At the r2SCAN+rVV10 level, YNi4Sn in Cmmm shows a cell volume per atom of 14.8 Å³ per atom.

According to HSE06, Y2PdGe in Amm2 has a cell volume per atom of 22.9 Å³ per atom.

At the SevenNet-l3i5 (machine-learned potential) level, LiAg4F5 in I4/m shows a cell volume per atom of 13.6 Å³ per atom.

At the r²SCAN level, ZnY3N in Pmmm shows a cell volume per atom of 21.7 Å³ per atom.

According to optB88-vdW, Ti6Zn2AlIn3 in I4mm has a cell volume per atom of 17.3 Å³ per atom.

According to optB88-vdW, Ca2FeCo3Si2P2 in C2 (-2.4% biaxial strain in the (001) plane) has a cell volume per atom of 14.1 Å³ per atom.

At the TM level, trigonal BaSi2 (pressure: 1 GPa) shows a cell volume per atom of 24.0 Å³ per atom. As measured, BaSi2 (P-3m1) at ambient pressure has a volume of 25.20 Å³/atom (diffraction).

According to HSE06, LaAuSe2 in Pnnm (biaxial ε_∥ = -3%, (010) plane) has a cell volume per atom of 28.2 Å³ per atom.

According to MACE-MPA-0 (machine-learned potential), BeZn3Te4 in P-43m (-1.5% biaxial strain in the (001) plane) has a cell volume per atom of 27.6 Å³ per atom.

According to PET-OMAD-S (machine-learned potential), Ni2PtAg3Bi6 in R-3 (biaxial ε_∥ = +0.5%, (0001) plane) has a cell volume per atom of 22.7 Å³ per atom.

At the PBEsol level, CaWO4 in I41/a (biaxial ε_∥ = +0.75%, (001) plane) shows a cell volume per atom of 12.9 Å³ per atom. In the lab, unstrained CaWO4 (I41/a) shows a volume of 13.04 Å³/atom (298 K, diffraction).

At the r²SCAN level, CaAg2GaGe in I4mm shows a cell volume per atom of 20.4 Å³ per atom.

According to SCAN, TaRh7 in Fm-3m has a cell volume per atom of 13.9 Å³ per atom.

At the MACE-MPA-0+D3(BJ) (machine-learned potential) level, C6N6O3 in P63/m shows a cell volume per atom of 14.1 Å³ per atom.

At the PET-OMAD-S+D3(BJ) (machine-learned potential) level, Na2YBiTe4 in P2/m (-2% biaxial strain in the (100) plane) shows a cell volume per atom of 28.8 Å³ per atom.

According to r²SCAN, Mg4Au4GaSn3 in P-43m has a cell volume per atom of 21.6 Å³ per atom.

At the LDA level, RbLiCdS2 in P3m1 shows a cell volume per atom of 22.8 Å³ per atom.

At the r²SCAN level, In6NP2As3 in P3m1 (biaxial ε_∥ = +2%, (0001) plane) shows a cell volume per atom of 26.0 Å³ per atom.

According to HSE06, Ag2MgSiS3Se in Cm has a cell volume per atom of 22.7 Å³ per atom.

At the HISS level, NbCoMo4 in Cmm2 shows a cell volume per atom of 14.8 Å³ per atom.

At the r2SCAN+rVV10 level, NiIn2 in Fm-3m shows a cell volume per atom of 19.2 Å³ per atom.

According to MACE-MPA-0 (machine-learned potential), Ce3CrN in Pm-3m has a cell volume per atom of 23.2 Å³ per atom.

According to r²SCAN, HfMoSi2C4 in P3m1 has a cell volume per atom of 12.3 Å³ per atom.

At the r²SCAN level, ZrAuCuSn in F-43m shows a cell volume per atom of 18.4 Å³ per atom.

According to CHGNet 0.3.0 (machine-learned potential), Cd2SSe in I41/amd (-0.75% biaxial strain in the (001) plane) has a cell volume per atom of 22.4 Å³ per atom.

At the PBEsol level, Sr4Ti3O10 in I4/mmm (+0.5% biaxial strain in the (001) plane) shows a cell volume per atom of 12.5 Å³ per atom.

At the LDA level, Ge3SbGaTe6 in R3m shows a cell volume per atom of 27.0 Å³ per atom.

At the PET-OMat-S (machine-learned potential) level, alpha-Pt2Si shows a cell volume per atom of 15.7 Å³ per atom. Measurements on it find a volume of 15.49 Å³/atom (diffraction).

According to r2SCAN+D3(BJ), Na4H4TeS3 in Cm has a cell volume per atom of 17.6 Å³ per atom.

At the vdW-DF-cx level, laitakarite (Bi4Se3) in R-3m (-4.5% uniaxial strain along [1-100]) shows a cell volume per atom of 30.5 Å³ per atom. Experiment gives unstrained Bi4Se3 (R-3m) a volume of 30.08 Å³/atom (diffraction).

According to PBEsol, ScInS2 in R-3m has a cell volume per atom of 21.6 Å³ per atom.

According to optB88-vdW, Cu2HgGeS2Te2 in C2 has a cell volume per atom of 25.4 Å³ per atom.